Rb2VS3 (C2/m) was studied in r²SCAN+rVV10, where its calculated VBM–CBM gap equals 0.86 eV. Tl4Pa3NbO12 (Im-3m) was studied in HSE06, where its calculated VBM–CBM gap equals 3.50 eV. Within HSE06, CrHfSnO₆ (P3̄1c, No. 163) is found to have a calculated VBM–CBM gap of 2.00 eV. C₁₆H₁₂Cl₂O₄ (P1̄, No. 2) was studied in HSE06, where its calculated VBM–CBM gap equals 4.38 eV. Mg₂Co₃MnS₈ (R3̄m, No. 166) was studied in HSE06, where its calculated VBM–CBM gap equals 0.00 eV. Within HSE06, CsCdRhBr6 (P312) is found to have a calculated VBM–CBM gap of 3.20 eV. UV₂O₆ (P4₂/mnm, No. 136) was studied in r²SCAN+U, where its calculated VBM–CBM gap equals 0.56 eV. ScAgIn (P6̄2m, No. 189) was studied in r2SCAN, where its calculated VBM–CBM gap equals 0.00 eV. NaScAt₄ (P2/m, No. 10) was studied in HSE06, where its calculated VBM–CBM gap equals 2.14 eV. Within HSE06, Gd2Si4CN6 (P21/c) is found to have a calculated VBM–CBM gap of 4.25 eV. Within r2SCAN, CaIr5P2 (Immm) is found to have a calculated VBM–CBM gap of 0.00 eV. Within HSE06, NiAl₂TeO₆ (C2/c, No. 15) is found to have a calculated VBM–CBM gap of 3.90 eV. Within r2SCAN, Ta₆W₅Cr (Immm, No. 71) is found to have a calculated VBM–CBM gap of 0.00 eV. K₂Hg₂Te₂S (C2/m, No. 12) was studied in r²SCAN+rVV10, where its calculated VBM–CBM gap equals 0.83 eV. Eu2YTaO6 (P21/c) was studied in HSE06, where its calculated VBM–CBM gap equals 2.09 eV. Within HSE06, GeO₂ (P6₃22, No. 182) is found to have a calculated VBM–CBM gap of 5.36 eV. Experimentally, GeO2 (rutile, P42/mnm) has a band gap of 4.68 eV (10 K, optical absorption).